DFT results

| compound | space group | system | functional | result | observed |
|---|---|---|---|---|---|
| MgYAu2Hg2 | No. 164 | constrained to the MgYAu2Zn2 lattice | HSE12s | min. optical phonon freq. at Γ (imag. as negative) 37.92 cm-1 | - |
| Cu2Sn | No. 129 | - | GGA-PBEsol | mean density of states in a window of roughly ±0.2 eV centred on EF 0.318 states/eV per atom; unscreened plasma energy averaged over polarisation directions 8.089 eV; ħω_p,ab 8.381 eV; ωp ∥ c 7.470 eV; ρ0λ averaged over transport directions 8.252 10⁻¹⁶ Ω m²; ρ0λ within the basal plane 7.713 10⁻¹⁶ Ω m² | - |
| ZrRuNiSi2 | No. 119 | - | GGA-PBEsol | E_form -0.8 eV per atom | - |
| MgTe | R-3m | -3% uniaxial strain along [11-20] | vdW-DF3-opt2 | calculated lowest direct bandgap 2.197 eV | unstrained MgTe (F-43m): band gap = 3.6 eV |